First-principles data

We ran PET-OMat-S (machine-learned potential) on Mg2CoCuN2 (Pmmm) and found that its volume is 12.3 Å³/atom.
We ran PBEsol on In2NP (P3m1) and found that its volume is 20.1 Å³/atom.
When Sn3Ge3Se5Te (P3m1) is calculated with r2SCAN, the volume is 26.5 Å³/atom.
We ran PBEsol on WC-type molybdenum monocarbide and found that its volume is 10.1 Å³/atom.
We ran MS1 on B2 IrAl (Pm-3m, no. 221) (+1% uniaxial strain along [110]) and found that its volume is 13.4 Å³/atom.
We ran PET-OMAD-S (machine-learned potential) on Sc2Pd4ZnIn (R-3m, no. 166) (+1.5% biaxial strain in the (11-20) plane) and found that its volume is 16.5 Å³/atom.
When Ba3B2Cr3O12 (P-62m, no. 189) is calculated with PBE+U, the volume is 12.7 Å³/atom.
We ran PET-OMat-S (machine-learned potential) on Cu2HgSnS2Se2 (C2, no. 5) and found that its volume is 23.6 Å³/atom.
We ran PBEsol on PbZn5S6 (P3m1, no. 156) and found that its volume is 21.1 Å³/atom.
When Mn3AlTe6 (Pm, no. 6) (at 1.5 GPa) is calculated with PBEsol, the volume is 24.6 Å³/atom.
We ran PET-OMat-S (machine-learned potential) on hafnium silicon selenide (P4/nmm, no. 129) (+2% biaxial strain in the (100) plane) and found that its volume is 18.9 Å³/atom. As measured, unstrained HfSiSe (P4/nmm) has a volume of 18.27 Å³/atom (diffraction).
We ran rVV10 on CTe2 (Cmce) (at 0.5 GPa) and found that its volume is 31.5 Å³/atom.
When InGa2Al2P5 (C2221) is calculated with r2SCAN, the volume is 21.3 Å³/atom.
We ran PBEsol on NiAl2Se4 (C2/m, no. 12) (remark: not the ground state; doubtful) and found that its volume is 18.5 Å³/atom.
When Mg5TeSe4 (Immm, no. 71) (-1% biaxial strain in the (100) plane) is calculated with HSE06, the volume is 21.1 Å³/atom.
We ran r2SCAN on TiMo5Ge2 (P-4m2, no. 115) (at 4 GPa) and found that its volume is 14.8 Å³/atom.
We ran SevenNet-0 (machine-learned potential) on Ir3RuO8 (R-3, no. 148) and found that its volume is 10.0 Å³/atom.
When La2YCu3O6 (C2/m) is calculated with MACE-MPA-0 (machine-learned potential), the volume is 17.5 Å³/atom.
We ran PET-OMat-S (machine-learned potential) on SrCoGaO6 (P-31c, no. 163) and found that its volume is 13.3 Å³/atom.
When MnFe6Ge (P-6m2, no. 187) (+2.4% uniaxial strain along [11-20]) is calculated with SevenNet-0 (machine-learned potential), the volume is 11.6 Å³/atom.
We ran AM05 on cubic SnTiO3 (Pm-3m, no. 221) (started as Pm-3m) and found that its volume is 12.0 Å³/atom.
When delafossite AgAlO2 (R-3m) (-1.5% uniaxial strain along [11-20]) is calculated with r2SCAN, the volume is 10.9 Å³/atom. As measured, unstrained AgAlO2 (P63/mmc) has a volume of 11.09 Å³/atom (diffraction).
We ran MACE-MPA-0 (machine-learned potential) on EuAgTeF (P4/nmm, no. 129) and found that its volume is 22.7 Å³/atom.
We ran rVV10 on TaSn2S6 (R-3, no. 148) and found that its volume is 23.3 Å³/atom.